Calculated properties

Crystal  Space group  Case  Method  Remark  Result  observed
trigonal Ba3O9SrTa2  P-3m1  Y_Ta, 1 in 4  DFT (LDA)  -  M_tot per cell 2 μB; largest atomic spin magnetic moment 0.621 μB  -
ZrTa4Nb3N8  P3m1  -  DFT-PBEsol  -  C44 201.7 GPa; VRH Poisson's ratio 0.248  -
hexagonal Al2NiPtTi2  P-6m2  neutral Ti_Pt, 36-atom cell, from the pure elements  DFT-PBEsol  doubtful  E_form 2.21 eV  -
tetragonal FeGa2Ir4Zn  P4/mmm  -  DFT-PBEsol  -  density of electronic states g(E) within roughly 0.4 eV on either side of the Fermi level 0.406 states/eV per atom; spin polarisation near the Fermi level -24.67 %; largest atomic spin magnetic moment 3.186 μB  -
monoclinic Cl2FRb  Cm  -  DFT-PBEsol  -  electron effective mass m* 1.11 mₑ  -
monoclinic Au3Bi2Sn2  C2/m  (110) surface, 4.0 Å film  DFT-PBEsol  doubtful  density of electronic states g(E) within roughly 0.2 eV on either side of the Fermi level 0.474 states/eV per atom  -
Ni  Fm-3m  (111) surface, 10.0 Å film  DFT-r2SCAN  -  workfunction 4.89 eV  work function = 5.2 eV ((111) face)
tetragonal HfPd8Pt4Zr3  I4/mmm  -  DFT-r2SCAN  -  density of electronic states g(E) within roughly 0.4 eV on either side of the Fermi level 0.450 states/eV per atom; alloy formation enthalpy from the P4/mmm parent compounds HfPtPd2 and ZrPtPd2 1.004 meV per atom  -
hexagonal Ge2SiTa3V3  P-62m  -  mBEEF  -  density of electronic states g(E) within roughly 0.4 eV on either side of the Fermi level 0.386 states/eV per atom; spin polarisation near the Fermi level -22.67 %; largest atomic spin magnetic moment 1.403 μB  -
tetragonal ordered Hf0.5Zr0.5O2  I41/amd  (110) surface, 5.3 Å film  PET-MAD-S 1.6 (machine-learned potential)  -  surface energy γ 1.93 J m⁻²  -
orthorhombic strontium metasilicate (SrSiO3)  Pna21  -  DFT-PBEsol  -  incompressibility 60 GPa  SrSiO3 (Pm-3m): bulk modulus = 211 GPa (diamond-anvil cell P-V data)
MgInSnBi  P4mm  (110) surface, 14.6 Å film  DFT-r2SCAN  -  workfunction 3.96 eV  -
tetragonal CoGeMg  P4/nmm  (100) surface, 17.3 Å film  r2SCAN+rVV10  -  density of electronic states g(E) within roughly 0.2 eV on either side of the Fermi level 0.672 states/eV per atom  -
ordered WSe1.5Te0.5  -  S_Se (site 1 of 3) in a sheet, 8.33% S  HSE03  doubtful  E_vac − E_VBM 5.40 eV  -
NbFeIrAl  F-43m  -  PBEsol+DMFT  -  highest long-lived on-site d-electron moment in the paramagnetic (PM) phase 1.226 μB; max. instantaneous d moment 1.982 μB; quasiparticle mass enhancement 3.050  -
hexagonal Ir3Mo2Rh3  P-6m2  -  r2SCAN+rVV10  -  density of electronic states g(E) within roughly 0.4 eV on either side of the Fermi level 0.699 states/eV per atom  -